Computed values

## RuIrNi2Al5 (No. 25)
DFT (PBEsol) results
crystallographic density D_x: 6.429 g/cm³
mean nearest-neighbour distance: 2.451 angstrom
unit-cell parameter a: 4.121 angstrom
unit-cell parameter b: 4.274 angstrom
lattice constant c: 7.999 angstrom
average distance from the Ni site to the atoms in its nearest-neighbour shell: 2.494 angstrom

## InGaAlP3 (No. 156), with the lattice vectors of InGaAlAs3
MACE-MPA-0 (machine-learned potential) results
elastic constant C44: 29.10 GPa
Poisson's ratio from the Hill-averaged bulk and shear moduli: 0.217
polycrystalline longitudinal sound velocity: 5.256 km/s
polycrystalline transverse sound velocity: 3.159 km/s
Debye temperature from elastic constants: 353.8 K

## BaTi3O6 (P4/mmm)
MACE-MPA-0 (machine-learned potential) results
elastic constant C11: 257.5 GPa
elastic constant C12: 167.2 GPa
elastic constant C13: 103.6 GPa
elastic constant C33: 283.4 GPa
elastic constant C44: -10.89 GPa

## Ag4In (No. 187), ε_biax = +2.4% in the (0001) plane
DFT (PBEsol) results
average volume per atom: 18 Å3/atom

## LaHg2 (No. 191), ε_biax = -3% in the (0001) plane
DFT (r2SCAN) results
average volume per atom: 26 Å3/atom
experiment: unstrained LaHg2 (P6/mmm): volume = 25.83 Å³/atom (diffraction)

## ilmenite-type MgSnO3 (R-3)
DFT (PBE) results
calculated electronic band gap: 2.6 eV
experiment: MgSnO3 (phase not stated): optical gap = 3.38 eV (film, direct allowed, spray-deposited from 1:1 Mg:Sn solution, annealed at 500 C, Tauc plot)

## TiNi3Si3Ge (Pm)
DFT (PBE) results
calculated electronic band gap: 0.0 eV

## Li2HgSiTe4 (I-42m)
DFT (r2SCAN) results
crystallographic density D_x: 5.115 g/cm³
mean nearest-neighbour distance: 2.619 angstrom
unit-cell parameter a: 6.226 angstrom
lattice constant c: 12.61 angstrom
mean distance d_avg of the 4 nearest atoms from the Li site: 2.724 angstrom